Formula	Space group	Case	Functional	Remark	Result	expt.
ilmenite-type ZnGeO3	-	-	PBE	-	calculated smallest direct gap 2.623 eV	-
hexagonal tungsten sulfide (WS2)	P6_3/mmc	+2% uniaxial strain along [11-20], other dimensions held	GFN1-xTB (tight binding)	without LO-TO splitting	highest phonon wavenumber at q = 0 (without LO–TO splitting) 444 cm⁻¹	WS2 (P63/mmc): highest zone-centre phonon 438 cm⁻¹ (at 300 K, by infrared reflectance, on a pressed pellet)
orthorhombic tantalum niobium oxide (TaNbO5)	Pmc2_1	-0.75% uniaxial strain along [010]	PBE	-	CBM effective mass 0.76 m₀	-
orthorhombic Fe4O3F5	Cmcm	-	HSE06	not the ground state	magnetization M 1.4 μB per atom	-